Calculated properties

* Mg4LaY [F-43m]: HSEsol calculated band gap 0.00 eV
* CaMg2PAs [P3m1]: GW (G0W0@HSE06) calculated band gap 2.46 eV
* MoZn3 [P4/mmm]: HSEsol+SOC calculated band gap 0.00 eV
* MgCdZn2Te3Se [Cm]: GGA-PBEsol calculated band gap 1.12 eV
* kesterite Cu2ZnSnSe4 [I-4], +2% biaxial strain in the (001) plane: B3PW91 calculated band gap 0.92 eV [measured: unstrained Cu2ZnSnSe4 (I-4): band gap 1.0 eV]
* Cd5HgS4Te2 [P3m1]: HISS calculated band gap 0.74 eV
* Ruddlesden-Popper barium orthostannate: DD-r2SCANH calculated band gap 5.32 eV
* Sc2GeTe [R3m]: HISS calculated band gap 0.00 eV